Li2CaGeO4 (space group I-42m, No. 121) was studied in PBEsol, where its cell volume per atom equals 10.8 Å³ per atom. As measured, it has a volume of 10.89 Å³/atom (diffraction).
Within PET-OMat-S (machine-learned potential), ScGaAl2N4 (space group R3m, No. 160) is found to have a cell volume per atom of 9.5 Å³ per atom.
Within PBE, Cd2SeS (space group Cm, No. 8) is found to have a theoretical band gap E_g of 0.76 eV.
LaCu2 (space group P6/mmm, No. 191) was studied in PBEsol, where its length of lattice vector a equals 4.273 Å, its unit cell dimension c equals 3.750 Å, its D_calc equals 7.449 g/cm^3 and its mean nearest-neighbour distance equals 2.678 Å. In the lab, it shows a = 4.346, c = 3.82 Å (300 K, powder X-ray diffraction).
Within PBE, YAuGa (space group P63/mmc, No. 194) is found to have a DOS near E_F (about ±0.2 eV) of 0.480 states/eV per atom.
Within MACE-MPA-0 (machine-learned potential), TiSiC2 (space group P3m1, No. 156) is found to have an elastic stiffness constant C44 of 59.42 GPa, a VRH Poisson's ratio of 0.342, a longitudinal sound velocity v_l (polycrystalline) of 8.017 km s⁻¹, an isotropic aggregate V_S of 3.929 km s⁻¹ and a Debye temperature (elastic) of 578.7 K.
cubic ReO3 (space group Pm-3m) (at 20 GPa) was studied in SCAN, where its average electron speed at the Fermi level equals 9.558 10⁵ m/s, its isotropically averaged Drude plasma energy equals 6.220 eV and its directionally averaged resistivity–mean free path product equals 12.43 10⁻¹⁶ Ω m². In experiments on ReO3 (Pm-3m) at ambient pressure, the plasma energy is 5.5 eV.
Within PBEsol, ZnTe (space group F-43m) is found to have a length of lattice vector a of 6.064 Å, a D_calc of 5.747 g/cm^3, a mean nearest-neighbour distance of 2.626 Å, a shortest Zn nearest-neighbour distance of 2.626 Å and a first-shell Zn bond distance (max.) of 2.626 Å. Experiment gives it a = 6.101 Å and a density of 5.636 g/cm³ (300 K).
cubic SnTe was studied in PBEsol, where its longitudinal sound velocity v_l (polycrystalline) equals 3.690 km s⁻¹, its isotropic aggregate V_S equals 2.175 km s⁻¹ and its Debye temperature (elastic) equals 228.8 K. In the lab, it shows a longitudinal speed of sound of 3.23 km/s (298 K), a transverse speed of sound of 1750 m/s (ultrasonic pulse echo) and a Debye temperature of 170.5 K (NaCl structure, from elastic constants, from room-temperature elastic constants).
Within PBEsol, Na4BrCl3 (space group Pm-3m) is found to have a longitudinal sound velocity v_l (polycrystalline) of 4.216 km s⁻¹, an isotropic aggregate V_S of 2.403 km s⁻¹ and a Debye temperature (elastic) of 279.9 K.
Within r2SCAN, TiB2 (space group P6/mmm, No. 191) (keeping the MgB2 lattice) is found to have a ρ_ab (phonon-limited, 300 K) of 9.535 μΩ-cm, a c-axis resistivity due to electron-phonon scattering at 300 K of 10.95 μΩ-cm, a λ of 0.135 and a mean free path of electrons at 300 K of 25.70 nm. Measurements on unstrained TiB2 (P6/mmm) find a resistivity of 6.7 μΩ cm (single crystal, 298 K, 16.5 and 90 deg orientation to growth axis) and a resistivity of 6.5 μΩ cm (single crystal, along c, 293 K).
Within PBEsol, In2AlNP2 (space group Imm2, No. 44) (keeping the Ga2AlNP2 lattice) is found to have a mean nearest-neighbour distance of 2.151 Å and an average distance from the In site to its 4 nearest neighbors of 2.305 Å.
Within PW91, rock-salt ScN (space group Fm-3m, No. 225) (uniaxial strain ∥ [110]: +0.8%) is found to have a cell volume per atom of 11.5 Å³ per atom. As measured, unstrained ScN (Fm-3m) has a volume of 11.39 Å³/atom (diffraction).
TaWMo2 (space group Fm-3m, No. 225) was studied in PBEsol, where its DOS near E_F (about ±0.2 eV) equals 0.454 states/eV per atom, its average electron speed at the Fermi level equals 7.348 10⁵ m/s, its arithmetic mean of the Voigt and Reuss shear moduli equals 124.3 GPa, its isotropic Young's modulus in the Voigt–Reuss–Hill (VRH) scheme equals 324.2 GPa, its elastic stiffness constant C11 equals 486.4 GPa and its elastic stiffness constant C12 equals 170.8 GPa.
Within PBEsol, dolomite CaMgC2O6 (space group R-3) is found to have an elastic stiffness constant C33 of 110.8 GPa, an elastic stiffness constant C44 of 41.06 GPa, a VRH Poisson's ratio of 0.295, a longitudinal sound velocity v_l (polycrystalline) of 7.398 km s⁻¹, an isotropic aggregate V_S of 3.990 km s⁻¹ and a Debye temperature (elastic) of 603.2 K. In experiments on it, the C33 is 113 GPa (dolomite, 298 K), the C44 is 39.8 GPa (dolomite, 298 K), the Poisson's ratio is 0.295 (dolomite), the longitudinal speed of sound is 7.3465 km/s (dolomite), the transverse speed of sound is 3.96 km/s (dolomite, isotropic polycrystalline average) and the Debye temperature is 602.5 K (single crystal, 298 K, from elastic constants, Hill average from single-crystal elastic constants, ultrasonic pulse).
Within r2SCAN, Ge2Si (space group I41/amd, No. 141) is found to have a theoretical minimum vertical band gap of 0.732 eV.
delafossite CuInO2 (space group R-3m, No. 166) (P = 3 GPa) was studied in PBEsol, where its cell volume per atom equals 13.2 Å³ per atom. Experiment gives CuInO2 (R-3m) at ambient pressure a volume of 13.60 Å³/atom (diffraction).
Within PBEsol, Pb2ZnSe2Te (space group I4/mmm, No. 139) is found to have a theoretical band gap E_g of 0.00 eV.
Li4SeS (space group P4/mmm, No. 123) was studied in PBE, where its cell volume per atom equals 16.9 Å³ per atom.
Within PBEsol, CaZn2P2 (space group P-3m1, No. 164) (-3% [0001] uniaxial strain, lateral dimensions fixed) is found to have an effective mass of electrons of 0.32 m_0.
Within r2SCAN, fcc Cu ((001) biaxial strain, ε = +0.75%) is found to have a resistivity–mean free path product in the basal plane of 6.574 10⁻¹⁶ Ω m², an out-of-plane (c-axis) ρλ product of 6.625 10⁻¹⁶ Ω m², a strain energy per atom of 0.359 meV per atom and a ⟨σ_∥⟩ (tension positive) of 0.802 GPa.
O3-NaRhO2 ((0001) biaxial strain, ε = +1%) was studied in PBEsol, where its elastic stiffness constant C33 equals 155.4 GPa, its elastic stiffness constant C44 equals 55.83 GPa, its strain energy per atom equals 1.924 meV per atom, its ⟨σ_∥⟩ (tension positive) equals 3.060 GPa, its VRH Poisson's ratio equals 0.259 and its longitudinal sound velocity v_l (polycrystalline) equals 5.998 km s⁻¹.
MoRu2Al (space group Fm-3m, No. 225) was studied in PBEsol, where its cell volume per atom equals 13.9 Å³ per atom.
Within LDA, PtCuAl (space group P3m1, No. 156) is found to have a cell volume per atom of 13.6 Å³ per atom.